Simulation summary

Formula, Symmetry, Case, Theory, Remark, Result, measured
As2CaCo4, -, "(100) surface slab, ca. 14 Å thick, in the ordered crystal's own setting, outermost As sites occupied by Bi", HSE06 hybrid DFT, -, DOS near EF (about ±0.2 eV) 0.207 states/eV per atom; spin polarisation of the electronic states near the Fermi level -5.80 %; largest on-site spin moment 1.966 μ_B, -
Br4Cl2Rb2Te, "I4/m, No. 87", "(101) slab, 6.1 Å thick film", HSE06 hybrid DFT, -, calculated smallest direct gap 3.370 eV, -
GaAlTeSe, P3m1, "neutral Se-on-Ga antisite (next to 1 Al and 3 Te), 48-atom cell, from the pure elements", DFT-LDA, doubtful: it includes the strain energy of another functional's geometry, formation enthalpy 1.7 eV, -
Au2Ti, "I4/mmm, No. 139", "Lu replacing Au, substitution level 1/18", r2SCAN meta-GGA, -, substitutional energy 1.0 eV, -
BaO4Y2, "Fd-3m, No. 227", -, r2SCAN meta-GGA, -, bulk elastic modulus 112 GPa, -
NSc2Zn, "Cmcm, No. 63", "(001) slab, 6.6 Å thick film", HSE06 hybrid DFT, -, DOS near EF (about ±0.2 eV) 0.631 states/eV per atom, -
Hf2Ni2Sn, "P4_2/mnm, No. 136", "(101) slab, 9.7 Å thick film", HSE03, -, calculated band gap 0.0 eV, -
CdS3Zn2, "Imm2, No. 44", "(100) slab, 9.7 Å thick film", vdW-DF3-opt2, -, electron affinity (EA) 4.3 eV, -
NbTa4Ti2, "P-1, No. 2", "(010) slab, 18.3 Å thick film", PET-MAD-S 1.6 (machine-learned potential), -, E_surf 2.6 J m⁻², -
Ge4Ni5PdPt, "P3m1, No. 156", -, HSE06 hybrid DFT, -, DOS near EF (about ±0.4 eV) 0.357 states/eV per atom, -
PbSSeSn, "Cm, No. 8", "(010) slab, 10.6 Å thick film", r2SCAN meta-GGA, -, electron affinity (EA) 3.9 eV, -
Ag2RhCl6, R-3, -, rVV10, -, lowest optical phonon frequency at Γ (imaginary shown as negative) 35.92 cm⁻¹, -
AgMg2Y, "F-43m, No. 216", "neutral vacancy on the Ag sublattice, supercell size: 32 atoms", r2SCAN meta-GGA, -, average nearest-neighbor outward relaxation at the defect site -0.019 Å; maximum host-atom displacement Δr_max 0.078 Å, -
AuMoV2, "P4/mmm, No. 123", "Zn replacing Au, substitution level 1/8", vdW-DF3-opt2, -, DOS near EF (about ±0.4 eV) 1.078 states/eV per atom, -
Ge2Te3, "R-3m, No. 166", "(11-20) slab, 6.1 Å thick film", DFT-LDA, -, work function Φ 5.1 eV, -
Zr3Cr8Al, P3m1, "neutral Al-on-Cr antisite (site 1 of 4), 36-atom cell, from the pure elements", DFT (PBEsol), -, formation enthalpy -0.5 eV, -
AsIrTe, "Pca2_1, No. 29", "(010) slab, 6.2 Å thick film", HSE06 hybrid DFT, -, nearest-neighbor distance averaged over all atoms 2.474 Å; slab thickness d between the centres of the outermost atoms 4.547 Å; shortest nearest-neighbor distance 2.406 Å, -
Cu3F4H2O2, "P2_1/c, No. 14", "N replacing O, substitution level 1/8", DFT (PBEsol), not the ground state, substitutional energy 2.8 eV, -
HfNZr2, "Cmc2_1, No. 36", "(100) slab, 8.0 Å thick film", rev-vdW-DF2, -, work function Φ 3.3 eV, -
NpSeO5, -, "Sc substituting for Np in a sheet, 1 in 4", DFT (PBEsol), -, thickness t measured between outermost atomic centres 3.385 Å; ⟨d⟩ from the doped site to its 2 NNs 2.058 Å; ΔA_atom/A_atom 16.98 %, -
LaScGa2, Fm-3m, "(110) surface, 10.0 Å film", DFT (PBEsol), -, DOS near EF (about ±0.2 eV) 0.851 states/eV per atom, -
CdS12Ta5, "P31m, No. 157", middle one of the dopant pairs, rev-vdW-DF2, doubtful: it includes the strain energy of another functional's geometry, pair binding energy (negative = bound) -0.819 eV, -
PdScY, "Pnma, No. 62", -, HSE06 hybrid DFT, -, calculated band gap 0.0 eV, -
AuMg4PdPt2, "R-3m, No. 166", -, DFT (PBEsol), without LO-TO splitting, highest Γ-point phonon frequency 302 cm⁻¹, -
SbSeCl, -, "I substituting for Cl in a sheet, 1 in 12", r2SCAN+D3(BJ), doubtful, IP 5.9 eV, -
K2TeBr4I2, C2/m, "neutral I-on-Te antisite, 36-atom cell, from the pure elements", PET-OMat-S+D3(BJ) (machine-learned potential), -, formation enthalpy 2.1 eV, -
ZrSn2PtSe8, C2, -, r2SCAN+rVV10, -, cell length a 12.25 Å; b 7.587 Å; lattice constant c 6.488 Å; crystal density 6.362 g/cm^3; nearest-neighbor distance averaged over all atoms 2.590 Å; interaxial angle β in the conventional cell 90.03 °, -
Al11RuY, "C2/m, No. 12", -, r2SCAN+SOC, -, DOS near EF (about ±0.4 eV) 0.388 states/eV per atom, -
α-MoNiO4, -, -, HSE06 hybrid DFT, -, cell length a 9.599 Å; b 8.786 Å; lattice constant c 7.629 Å; interaxial angle β in the conventional cell 114.0 °, "a = 9.592, b = 8.755, c = 7.655 Å (powder, X-ray diffraction, on the paper's own axes)"
BiHf4Ni4Sb3, "Fmm2, No. 42", -, HSE06+D3(BJ), doubtful: it includes the strain energy of another functional's geometry, formation enthalpy -0.4 eV per atom, -
MoNbS2Se2, "C2/m, No. 12", "two-dimensional structure, 1L", HSE06+D3(BJ), doubtful, work function Φ 5.9 eV, -
As3Sc4Se, "Cmmm, No. 65", "neutral vacancy on the As sublattice (site 1 of 2), pure-element reservoirs, 32-atom supercell", PET-MAD-S 1.6 (machine-learned potential), -, formation enthalpy 4.0 eV, -